Calculated properties

CsIF₂ (space group P6₃/mmc) / DD-r2SCANH+SOC / calculated min. direct gap: 6.049 eV
BaSr₂CaTe₄ (space group P2/m) / PBEsol / calculated min. direct gap: 1.450 eV
CsLiCdSe₂ (space group I4̄m2) / HSE06 / calculated min. direct gap: 2.638 eV
Ag₂ZrCl₆ (space group R3̄), (0001) plane strained biaxially by +1% / HSE06+D3(BJ) / calculated min. direct gap: 4.241 eV / elastic strain energy: 0.624 meV/atom / direction-averaged in-plane stress σip (positive for tension): 0.433 GPa
LiAuH2 (space group R-3m), -3% uniaxial strain along [11-20] / r2SCAN / calculated min. direct gap: 0.818 eV
SiO₂ (space group P2₁/c), (100) plane strained biaxially by -1.5% / optB86b-vdW / calculated min. direct gap: 5.615 eV [lab value: unstrained SiO2 (P42/mnm): optical gap 8.75 eV (single crystal, 290 K, optical absorption threshold)]
InGaY₄N₆ (space group Cm) / HSEsol+SOC / calculated min. direct gap: 1.999 eV
SiSSe (space group Ima2), -1% biaxial strain in the (010) plane / HSE06+D3 / calculated min. direct gap: 3.797 eV
CsInO₂ (space group R3̄m), same cell size and shape as RbInO₂ / HSE06 / calculated min. direct gap: 4.015 eV
AlAsO₄ (space group P2₁) / HISS+SOC / calculated min. direct gap: 7.586 eV
SnPtSSe3 (space group P3m1) / HSE06+D3(BJ) / calculated min. direct gap: 1.563 eV
β-SrCN₂, [112̄0], [0001] shear strain component = +3.6% / SCAN / calculated min. direct gap: 4.372 eV